At the AM05 level, Al7P2As4Sb [R3m, rhombohedral] shows a calculated Eg^dir of 0.793 eV. According to GGA-PBEsol, PdIn2 [Fm-3m, cubic] has a near-Fermi-level density of states (DOS, window half-width ≈ 0.2 eV) of 0.374 states/eV per atom, a Fermi-surface average of vF of 11.70 10⁵ m/s, a Hill shear modulus of 27.42 GPa, an E_Hill of 74.76 GPa, a second-order elastic constant C11 of 125.0 GPa and a second-order elastic constant C12 of 74.21 GPa. At the r²SCAN+SOC level, W2TaMo3 [Cmm2] shows an atomic volume of 16.1 A^3/atom. According to r²SCAN, Hf2TiMnAl3 [P6mm, hexagonal] ([11-20] axis strained by +2%, remaining dimensions unchanged) (remark: doubtful) has a lowest optical-branch frequency at the BZ center (negative for an imaginary mode) of 104.6 1/cm. As measured, unstrained TeO3 (R-3c) has a volume of 11.27 Å³/atom (diffraction). According to LDA, β-TeO3 (ε_biax = -1% in the (0001) plane) has an atomic volume of 10.9 A^3/atom. At the GGA-PBEsol level, HfInSe [P4/nmm, tetragonal] shows a lowest optical-branch frequency at the BZ center (negative for an imaginary mode) of 49.52 1/cm, a ρph(300 K) in the ab plane of 15.13 μΩ cm, a phonon-limited electrical resistivity ρc at room temperature of 126.6 μΩ cm, an electron-phonon coupling constant λ of 0.406 and an electron mean free path (EMFP) at room temperature of 8.654 nm. As measured, unstrained Al5C3N (P63mc) has a volume of 11.22 Å³/atom (diffraction). At the PET-MAD-S 1.6 (machine-learned potential) level, Al5C3N [P6_3mc, hexagonal] (ε_biax = +1.5% in the (10-10) plane) shows an atomic volume of 11.6 A^3/atom. According to SCAN+rVV10, In2TiF6 [C2/m] (remark: doubtful: it includes the strain energy of another functional's geometry) has a formation enthalpy of -2.92 eV per atom. At the GGA-PBEsol level, SrAgZnGa2 [I-4m2] (remark: without LO-TO splitting) shows a top zone-centre optical mode of 195 1/cm. According to GGA-PBEsol, Ba2Ag2Cd2S5 [C2/m, monoclinic] (remark: doubtful) has an average ε∞ of 7.247 and a mean long-wavelength refractive index of 2.692. At the r²SCAN level, KAlC2O6 [R-3, rhombohedral] shows a formation enthalpy of -2.12 eV per atom. According to GGA-PBEsol, LaYCo [Immm, orthorhombic] (under 8 GPa pressure) (remark: without LO-TO splitting) has a top zone-centre optical mode of 212 1/cm. At the TM level, ZrTaSi [I4/mmm, tetragonal] shows a near-Fermi-level density of states (DOS, window half-width ≈ 0.2 eV) of 0.499 states/eV per atom and a ΔE relative to P4/nmm of -4.01 meV atom⁻¹. At the PET-OMAD-S (machine-learned potential) level, ScGaAl2N4 [Cmmm, orthorhombic] (+0.75% axial strain in the [100] direction) shows an atomic volume of 9.4 A^3/atom. At the r²SCAN level, Sr3SSe2 [Immm, orthorhombic] shows an atomic volume of 29.8 A^3/atom. At the HSE level, WRu2 [P-1] shows a calculated bandgap of 0.00 eV. At the rMS-RPBEl level, β-W (ε_biax = +1.2% in the (110) plane) shows a near-Fermi-level density of states (DOS, window half-width ≈ 0.2 eV) of 0.307 states/eV per atom. According to MS0, SrAlAgSn2 [I-4m2] has a near-Fermi-level density of states (DOS, window half-width ≈ 0.2 eV) of 0.343 states/eV per atom. According to BEEF-vdW, HfZr2VN4 [Pmmm, orthorhombic] has a net spin moment of 0.00 μB/atom. At the r²SCAN+rVV10 level, LaCu2Ag3 [P6/mmm, hexagonal] shows a near-Fermi-level density of states (DOS, window half-width ≈ 0.2 eV) of 0.653 states/eV per atom. At the r²SCAN level, GeSiO4 [Cc, monoclinic] (remark: without LO-TO splitting) shows a top zone-centre optical mode of 1162 1/cm. In experiments on BeTe (zincblende, F-43m), the density is 5.1 g/cm³. At the r²SCAN+D3(BJ) level, BeTe [R-3m, rhombohedral] shows a ρ_calc of 4.844 g/cc, an average nearest-neighbor distance of 2.450 Å, a lattice constant a of 3.948 Å and a Be-site bond length averaged over the 4 nearest neighbours of 2.466 Å. At the GGA-PBEsol level, Rb2Pb2STe2 [C2/m, monoclinic] (remark: doubtful) shows a CBM effective mass of 0.63 m₀. At the PET-OMAD-S (machine-learned potential) level, RhMg [R-3m, rhombohedral] shows a Hill shear modulus of 62.64 GPa, an E_Hill of 160.4 GPa, a second-order elastic constant C11 of 180.0 GPa, a second-order elastic constant C12 of 92.38 GPa, a second-order elastic constant C44 of 79.58 GPa and a Γ-point frequency of the computational cell's topmost phonon branch of 307.1 1/cm.